Calculated properties

PBEsol+SOC predicts that Na₃CrH₆ [C2/m] has a magnetization M of 0.3 Bohr magnetons per atom.
PET-OMat-S (machine-learned potential) predicts that Cr₂Ir₃Pt₃ [Fmmm] (remark: without LO-TO splitting) has a highest Γ-point phonon frequency of 216 cm⁻¹.
As measured, SiS2 (I-42d) has a volume of 21.34 Å³/atom (diffraction). MACE-MPA-0+D3(BJ) (machine-learned potential) predicts that SiS2 [I4/mcm] has a volume per atom of 25 Å³ per atom.
PBEsol gives La₂PdNiBi₂ [P6̄m2] a C33 of 88.26 GPa, a C44 of 37.01 GPa, a VRH Poisson's ratio of 0.352, a longitudinal sound velocity v_l (polycrystalline) of 3.457 km s⁻¹, an isotropic aggregate V_S of 1.652 km s⁻¹ and a Debye temperature from elastic wave velocities of 189.4 K.